First-principles data

At the r2SCAN+U level, CoO24P6Ti4 (R-3) (at T = 300 K) shows a lattice contribution to the thermal conductivity parallel to a of 2.8 W/m·K, a lattice thermal conductivity κl in the b direction of 2.8 W/m·K and a c-axis phonon thermal conductivity kph of 2.3 W/m·K. At the r²SCAN level, GeS4Si (I-4) (at T = 300 K) shows a lattice contribution to the thermal conductivity parallel to a of 8.4 W/m·K, a lattice thermal conductivity κl in the b direction of 8.4 W/m·K and a c-axis phonon thermal conductivity kph of 11 W/m·K. According to r2SCAN+rVV10, Ba6S14Zn6Zr (I4/mcm) (at T = 300 K) has a lattice thermal conductivity of 1.2 W/m·K, an isotope-pure lattice thermal conductivity (LTC) of 1.2 W/m·K, a κL at 100 nm grain size of 0.94 W/m·K, a lattice thermal diffusivity of 0.72 mm²/s, a volumetric heat capacity at constant volume of 1.59 MJ/(m³ K) and a heat-capacity-weighted anharmonic linewidth (% of frequency) of 3.0. According to r²SCAN, MgCdSi2As4 (I-4) (at 300 K) has a lattice contribution to the thermal conductivity parallel to a of 11 W/m·K, a lattice thermal conductivity κl in the b direction of 11 W/m·K and a c-axis phonon thermal conductivity kph of 9.5 W/m·K. At the r²SCAN level, EuKNaNbO5 (P4/nmm) (at T = 300 K) shows a lattice thermal conductivity of 3.2 W/m·K, an isotope-pure lattice thermal conductivity (LTC) of 3.2 W/m·K, a κL at 100 nm grain size of 2.3 W/m·K, a lattice thermal diffusivity of 1.4 mm²/s, a volumetric heat capacity at constant volume of 2.29 MJ/(m³ K) and a heat-capacity-weighted anharmonic linewidth (% of frequency) of 4.2. According to r2SCAN+rVV10, BiCaNSr2 (P4/mmm) (at T = 600 K) has a lattice contribution to the thermal conductivity parallel to a of 1.6 W/m·K, a lattice thermal conductivity κl in the b direction of 1.6 W/m·K and a c-axis phonon thermal conductivity kph of 1.8 W/m·K. At the r2SCAN+U level, HfMnO6Sn (P42nm) (at T = 300 K) shows a lattice contribution to the thermal conductivity parallel to a of 16 W/m·K, a lattice thermal conductivity κl in the b direction of 16 W/m·K and a c-axis phonon thermal conductivity kph of 14 W/m·K. At the r²SCAN level, Ba2Bi2O13Si4 (C2/c) (at T = 600 K) shows a lattice contribution to the thermal conductivity parallel to a of 0.98 W/m·K, a lattice thermal conductivity κl in the b direction of 1.1 W/m·K and a c-axis phonon thermal conductivity kph of 1.4 W/m·K. According to r2SCAN+U, MnO6V2 (C2/c) (at T = 600 K) has a lattice contribution to the thermal conductivity parallel to a of 1.4 W/m·K, a lattice thermal conductivity κl in the b direction of 1.4 W/m·K and a c-axis phonon thermal conductivity kph of 2.1 W/m·K. According to r²SCAN, AlInO3 (R-3) (at T = 600 K) has a lattice thermal conductivity of 6.0 W/m·K, an isotope-pure lattice thermal conductivity (LTC) of 6.0 W/m·K, a κL at 100 nm grain size of 4.3 W/m·K, a lattice thermal diffusivity of 1.7 mm²/s, a volumetric heat capacity at constant volume of 3.60 MJ/(m³ K) and a heat-capacity-weighted anharmonic linewidth (% of frequency) of 3.1. According to r²SCAN, GeO4Sr2 (I4/mmm) (at T = 600 K) has a lattice thermal conductivity of 4.7 W/m·K, an isotope-pure lattice thermal conductivity (LTC) of 4.7 W/m·K, a κL at 100 nm grain size of 3.6 W/m·K, a lattice thermal diffusivity of 1.6 mm²/s, a volumetric heat capacity at constant volume of 3.01 MJ/(m³ K) and a heat-capacity-weighted anharmonic linewidth (% of frequency) of 5.1. At the r2SCAN+U level, Ca5Mn4O9 (Cm) (at 300 K) shows a lattice contribution to the thermal conductivity parallel to a of 3.4 W/m·K, a lattice thermal conductivity κl in the b direction of 4.0 W/m·K and a c-axis phonon thermal conductivity kph of 2.9 W/m·K. According to r²SCAN, trigonal F6GeK2 (at T = 300 K) has a lattice thermal conductivity of 1.2 W/m·K, an isotope-pure lattice thermal conductivity (LTC) of 1.2 W/m·K, a κL at 100 nm grain size of 1.1 W/m·K, a lattice thermal diffusivity of 0.48 mm²/s, a volumetric heat capacity at constant volume of 2.49 MJ/(m³ K) and a heat-capacity-weighted anharmonic linewidth (% of frequency) of 5.7. At the r²SCAN level, wolframite-type GaTaO4 (P2/c) (at 600 K) shows a lattice thermal conductivity of 4.7 W/m·K, an isotope-pure lattice thermal conductivity (LTC) of 4.7 W/m·K, a κL at 100 nm grain size of 3.8 W/m·K, a lattice thermal diffusivity of 1.3 mm²/s, a volumetric heat capacity at constant volume of 3.58 MJ/(m³ K) and a heat-capacity-weighted anharmonic linewidth (% of frequency) of 4.3. According to r²SCAN, F6K2Pd (P-3m1) (at T = 300 K) has a lattice contribution to the thermal conductivity parallel to a of 1.1 W/m·K, a lattice thermal conductivity κl in the b direction of 1.1 W/m·K and a c-axis phonon thermal conductivity kph of 1.0 W/m·K. At the r²SCAN level, B2BaMgO5 (P21/c) (at T = 600 K) shows a lattice thermal conductivity of 1.2 W/m·K, an isotope-pure lattice thermal conductivity (LTC) of 1.2 W/m·K, a κL at 100 nm grain size of 1.1 W/m·K, a lattice thermal diffusivity of 0.42 mm²/s, a volumetric heat capacity at constant volume of 2.84 MJ/(m³ K) and a heat-capacity-weighted anharmonic linewidth (% of frequency) of 6.2. At the r²SCAN level, AlAuCr4S8 (F-43m) (at T = 300 K) shows a lattice thermal conductivity of 3.6 W/m·K, an isotope-pure lattice thermal conductivity (LTC) of 3.7 W/m·K, a κL at 100 nm grain size of 2.3 W/m·K, a lattice thermal diffusivity of 1.8 mm²/s, a volumetric heat capacity at constant volume of 1.99 MJ/(m³ K) and a heat-capacity-weighted anharmonic linewidth (% of frequency) of 1.1. According to r²SCAN, LaS2 (Pnma) (at T = 600 K) has a lattice contribution to the thermal conductivity parallel to a of 1.6 W/m·K, a lattice thermal conductivity κl in the b direction of 1.4 W/m·K and a c-axis phonon thermal conductivity kph of 1.5 W/m·K. At the r²SCAN level, Cr2NiB2 (Immm) (at 300 K) shows a lattice contribution to the thermal conductivity parallel to a of 32 W/m·K, a lattice thermal conductivity κl in the b direction of 32 W/m·K and a c-axis phonon thermal conductivity kph of 28 W/m·K. At the r²SCAN level, HfS2 (P21/m) (at 300 K) shows a lattice contribution to the thermal conductivity parallel to a of 6.0 W/m·K, a lattice thermal conductivity κl in the b direction of 10 W/m·K and a c-axis phonon thermal conductivity kph of 11 W/m·K. According to r²SCAN, CdMg3S4 (P-43m) (at T = 300 K) has a lattice thermal conductivity of 13 W/m·K, an isotope-pure lattice thermal conductivity (LTC) of 13 W/m·K, a κL at 100 nm grain size of 6.5 W/m·K, a lattice thermal diffusivity of 8.1 mm²/s, a volumetric heat capacity at constant volume of 1.58 MJ/(m³ K) and a heat-capacity-weighted anharmonic linewidth (% of frequency) of 0.93. According to r²SCAN, scheelite-type GdO4V (at T = 300 K) has a lattice thermal conductivity of 6.3 W/m·K, an isotope-pure lattice thermal conductivity (LTC) of 6.3 W/m·K, a κL at 100 nm grain size of 4.3 W/m·K, a lattice thermal diffusivity of 2.5 mm²/s, a volumetric heat capacity at constant volume of 2.54 MJ/(m³ K) and a heat-capacity-weighted anharmonic linewidth (% of frequency) of 1.7. In the lab, GdO4V (I41/amd) shows a thermal conductivity of 10.5 W/(m K) (along c, 295 K, quasi-one-dimensional flash method). According to r2SCAN+rVV10, As2BaSi (I-42d) (at T = 300 K) has a lattice thermal conductivity of 1.8 W/m·K, an isotope-pure lattice thermal conductivity (LTC) of 1.8 W/m·K, a κL at 100 nm grain size of 1.3 W/m·K, a lattice thermal diffusivity of 1.2 mm²/s, a volumetric heat capacity at constant volume of 1.43 MJ/(m³ K) and a heat-capacity-weighted anharmonic linewidth (% of frequency) of 1.8. According to r2SCAN+rVV10, chalcopyrite GeMgSb2 (at T = 300 K) has a lattice thermal conductivity of 8.0 W/m·K, an isotope-pure lattice thermal conductivity (LTC) of 8.1 W/m·K, a κL at 100 nm grain size of 3.6 W/m·K, a lattice thermal diffusivity of 6.4 mm²/s, a volumetric heat capacity at constant volume of 1.26 MJ/(m³ K) and a heat-capacity-weighted anharmonic linewidth (% of frequency) of 0.85.